Task: estimate the PET-MAD-S 1.6 (machine-learned potential) result for δ-TiH2 (Fm-3m) (-1.2% uniaxial strain along [111]) (remark: without LO-TO splitting).
Answer: ω_max(Γ) 1349 cm^-1

Q: What does PET-OMat-S (machine-learned potential) give for NiMnC2O6 (No. 148) (remark: without LO-TO splitting)?
A: The ω_max(Γ) is 1392 cm^-1.

Q: What does PET-OMat-S (machine-learned potential) give for Bh CoPt (P-6m2) (remark: without LO-TO splitting)?
A: The ω_max(Γ) is 236 cm^-1.

Q: What does GGA-PBE give for Ti2LaKO6 (No. 38) (uniaxial strain ∥ [001]: -1%) (remark: without LO-TO splitting)?
A: The ω_max(Γ) is 704 cm^-1.

Task: estimate the LDA result for Ga2InPAs2 (No. 119) (remark: without LO-TO splitting).
Answer: ω_max(Γ) 344 cm^-1

Task: estimate the r²SCAN result for ZnCdGaAl3O8 (R3m) (-1.5% biaxial strain in the (0001) plane) (remark: without LO-TO splitting).
Answer: ω_max(Γ) 836 cm^-1

Task: estimate the PET-OMAD-S (machine-learned potential) result for AgLiClBr (P3m1) (+2% biaxial strain in the (10-10) plane) (remark: without LO-TO splitting).
Answer: ω_max(Γ) 278 cm^-1

Task: estimate the PET-OMat-S+D3(BJ) (machine-learned potential) result for TiPbI6 (No. 146) (remark: without LO-TO splitting).
Answer: ω_max(Γ) 184 cm^-1

Q: What does PBE+D3(BJ) give for Al4TeSe2S (P3m1) (-0.75% biaxial strain in the (0001) plane) (remark: without LO-TO splitting)?
A: The ω_max(Γ) is 465 cm^-1.

Q: What does GGA-PBEsol give for AlH3 (No. 58) (uniaxial strain ∥ [100]: -1%) (remark: without LO-TO splitting)?
A: The ω_max(Γ) is 2058 cm^-1.

Task: estimate the GGA-PBE result for cubic ZrO2 (Fm-3m) (at 2 GPa) (remark: without LO-TO splitting).
Answer: ω_max(Γ) 556 cm^-1
In experiments on ZrO2 (monoclinic, P21/c) at ambient pressure, the highest zone-centre phonon is 757 cm⁻¹ (highest Raman-active mode, Raman spectroscopy).

Q: What does PBEsol+D3(BJ) give for delta′-Al3Li (remark: without LO-TO splitting)?
A: The ω_max(Γ) is 394 cm^-1.

Task: estimate the GGA-PBE result for a sheet of BSb (remark: without LO-TO splitting).
Answer: ω_max(Γ) 707 cm^-1

Task: estimate the GFN1-xTB (tight binding) result for ordered Sn0.2Si0.3Ge0.5 (No. 160) (remark: without LO-TO splitting).
Answer: ω_max(Γ) 348 cm^-1

Q: What does MACE-MPA-0 (machine-learned potential) give for AlEuGe (No. 187) (remark: without LO-TO splitting)?
A: The ω_max(Γ) is 330 cm^-1.

Q: What does r²SCAN give for NbW (Cmmm) (remark: without LO-TO splitting)?
A: The ω_max(Γ) is 230 cm^-1.

Task: estimate the PET-OMAD-S+D3(BJ) (machine-learned potential) result for CdRbI3 (No. 186) (remark: without LO-TO splitting).
Answer: ω_max(Γ) 158 cm^-1

Task: estimate the GGA-PBEsol result for half-Heusler FeVSb (remark: without LO-TO splitting).
Answer: ω_max(Γ) 288 cm^-1

Task: estimate the SevenNet-l3i5 (machine-learned potential) result for Al4NiPt2Ir (No. 25) (remark: without LO-TO splitting).
Answer: ω_max(Γ) 363 cm^-1

Task: estimate the GGA-PBEsol result for cubic perovskite ZrBaO3 (uniaxial strain ∥ [111]: +1.2%) (remark: without LO-TO splitting).
Answer: ω_max(Γ) 499 cm^-1
Experimentally, unstrained ZrBaO3 (cubic perovskite, Pm-3m) has a highest zone-centre phonon of 516 cm⁻¹ (single crystal, infrared reflectivity with Kramers-Kronig analysis).

Task: estimate the GGA-PBEsol result for NbBiZn2N4 (No. 6) (remark: without LO-TO splitting).
Answer: ω_max(Γ) 867 cm^-1

Task: estimate the LDA result for Sc2CS (No. 160) (at the lattice parameters of Ga2CS) (remark: doubtful; without LO-TO splitting).
Answer: ω_max(Γ) 747 cm^-1

Q: What does GGA-PBEsol give for AgK2Cl3 (No. 164) (remark: without LO-TO splitting)?
A: The ω_max(Γ) is 204 cm^-1.

Task: estimate the GGA-PBEsol result for Al8Pd4Th (No. 139) (remark: without LO-TO splitting).
Answer: ω_max(Γ) 397 cm^-1

Task: estimate the PET-OMat-S (machine-learned potential) result for Al2Co (No. 164) (remark: without LO-TO splitting).
Answer: ω_max(Γ) 344 cm^-1

Q: What does PET-OMat-S (machine-learned potential) give for ReW2O9 (No. 65) (remark: without LO-TO splitting)?
A: The ω_max(Γ) is 926 cm^-1.

Task: estimate the GGA-PBE result for a sheet of ordered TlCl0.5I0.5 (+1.5% in-plane biaxial strain) (remark: without LO-TO splitting).
Answer: ω_max(Γ) 143 cm^-1

Task: estimate the PBE+D3(BJ) result for cinnabar-type HgSe (ε_biax = +2.25% in the (0001) plane) (remark: without LO-TO splitting).
Answer: ω_max(Γ) 212 cm^-1
As measured, unstrained HgSe (F-43m) has a highest zone-centre phonon of 132 cm⁻¹ (far-infrared reflectivity).

Q: What does PET-OMAD-S (machine-learned potential) give for HfPbO3 (No. 99) (at the lattice parameters of PbTiO3) (remark: without LO-TO splitting)?
A: The ω_max(Γ) is 713 cm^-1.

Q: What does MACE-MPA-0 (machine-learned potential) give for NbAl2BaO6 (No. 155) (remark: without LO-TO splitting)?
A: The ω_max(Γ) is 768 cm^-1.

Task: estimate the GGA-PBEsol result for O3-type CrNaS2 (remark: without LO-TO splitting).
Answer: ω_max(Γ) 321 cm^-1

Q: What does GGA-PBEsol give for Mg3PAs (No. 25) (ε_biax = -3% in the (010) plane) (remark: without LO-TO splitting)?
A: The ω_max(Γ) is 385 cm^-1.